Calculated properties

Calculations on LiN3 (lithium nitride) [C2/m, no. 12] with r²SCANh yield a high-frequency relative permittivity of 2.73, a lowest zone-center optical phonon frequency of 114 1/cm and a maximum zone-center phonon frequency with LO-TO splitting of 2339 1/cm.
Calculations on PdAuH (palladium gold hydride) [P4/mmm, no. 123] with r²SCAN yield a ρ_calc of 14.42 g/cm³, an energy relative to the most stable decomposition products of 85 meV per atom, an E_coh of 3.29 eV/atom and a DOS at EF of 0.19 per eV per atom.
With GGA-PBEsol, we obtain for the (100) facet of Ti4ON4 [I4/m, no. 87] a WF of 4.00 eV.
With r²SCAN, we obtain for olivine-type Mg2GeSe4 a total magnetic moment per atom of 0.00 μ_B/atom.
With HSE, we obtain for Ba2BiNbO6 (barium bismuth niobium oxide) [C2/m, no. 12] (no spin) a calculated E_gap of 3.11 eV. Experimentally, Ba2BiNbO6 (double perovskite, R-3) has a band gap of 2.8 eV (film, 300 K, UV-vis-NIR absorption).
With HSE, we obtain for LuN [F-43m] a calculated direct gap Eg^dir of 3.43 eV, a calculated electronic band gap Eg with SOC included of 3.03 eV, a ρ_calc of 9.32 g/cm³ and an energy relative to the most stable decomposition products of 291 meV per atom. In experiments on LuN (Fm-3m), the smallest direct gap is 1.55 eV (optical absorption edge) and the density is 11.6 g/cm³. In experiments on LuN (rock-salt, Fm-3m), the band gap is 1.55 eV.
With HSE, we obtain for InGa3N4 [Cm] a calculated E_gap of 2.18 eV. In the lab, In0.25Ga0.75N (alloy, wurtzite, P63mc) shows a band gap of 2.71 eV (film, spectroscopic ellipsometry).
Calculations on Co3RuB5 (cobalt ruthenium boride) [I41/amd, no. 141] with r²SCAN yield a formation energy per atom of -0.14 eV/atom.
Calculations on Ti4Re3 [I4/mmm] with GGA-PBEsol yield a mean atomic volume of 15.0 Å³ per atom.
With HSE, we obtain for CaNb2O4 (calcium niobium oxide) [Pbcm, no. 57] (remark: without LO-TO splitting) a highest phonon wavenumber at q = 0 (without LO–TO splitting) of 732 1/cm.
With r²SCAN+rVV10, we obtain for ordered SnTe0.2S0.8 [Cmc21, no. 36] (temperature: 300) a κL along the highest-κ direction at 300 K (r2SCAN, BTE) of 1.90 W/m-K, a directionally averaged lattice thermal conductivity κl at 300 K for a monoisotopic composition (Peierls–Boltzmann equation, r2SCAN) of 1.33 W/m-K, a proportion of heat-carrying phonon scattering due to four-phonon interactions in an r2SCAN BTE calculation at 300 K of 11.2 %, a phonon mean-free-path at a normalised accumulated thermal conductivity of 0.5 at 300 K (Peierls–Boltzmann equation, r²SCAN) of 40.0 nm, a r2SCAN phonon thermal conductivity in the a direction at 300 K from Boltzmann transport theory of 1.90 W/m-K and a κph(300 K) parallel to b from the Peierls–Boltzmann equation at the r²SCAN level of 0.78 W/m-K.
Calculations on Mg4Sb2S7 [P-1, no. 2] (no spin) with r²SCAN+rVV10 yield a ρ_calc of 3.58 g/cm³ and an E_coh of 3.76 eV/atom.
Calculations on ordered In0.25Ga0.5Al0.25As [I-42m, no. 121] with HSE yield a mean atomic volume of 24.2 Å³ per atom.
With r²SCAN, we obtain for Nb5MoB12 [P6/mmm] a formation energy per atom of -0.67 eV/atom.
Calculations on Ho5YN4 (holmium yttrium nitride) [P-3m1, no. 164] with r²SCAN yield a G of 54 GPa and a Young modulus of 138 GPa.
With r²SCAN, with HSE06's ε∞, we obtain for monoclinic Gd2O3 a maximum zone-center phonon frequency with LO-TO splitting of 616 1/cm and a refractive index for light polarised along the slowest principal axis of 2.03.
Calculations on the (100) facet of CsAuGe2Cl6 [Pa-3, no. 205] with r²SCAN yield a γ_surf of 0.07 J/m².
With r²SCAN's bands fitted to HSE06's (with spin-orbit coupling), we obtain for sulvanite-type Cu3TaTe4 (temperature: 600, bands: hse06, carriers: holes, doping: 19) an Eg of the adopted band structure in HSE06 with spin-orbit interaction of 1.65 eV.
With r²SCAN, we obtain for Nb2VB6 [R-3m] a site magnetic moment (max.) of 1.04 μB, a volume magnetization μ0M of 0.00 T, a magnitude of the spin polarization at the Fermi level of 0.00 % and a ferromagnetic stabilization energy relative to the lowest competing magnetic order of -37 meV per magnetic atom.
With r²SCAN, we obtain for La4LuBiV6O24 [I-4m2, no. 119] a G of 35 GPa and a Young modulus of 96 GPa.
With r²SCAN, we obtain for RbNbO3 (rubidium niobium oxide) [Cc, no. 9] a total magnetic moment per atom of 0.00 μ_B/atom.
Calculations on B2 LaIn with r²SCAN+rVV10 yield a total magnetic moment per atom of 0.00 μ_B/atom.
Calculations on SbNOF6 [I213, no. 199] with the Bethe-Salpeter equation for an X-ray absorption spectrum (on r²SCAN's bands) yield a BSE-calculated cross-section σ at the first peak of the oxygen K-edge NEXAFS spectrum of 10.4 Mb.
Calculations on Sc3TiB8 (scandium titanium boride) [Cmmm, no. 65] with r²SCAN yield a formation energy per atom of -0.81 eV/atom.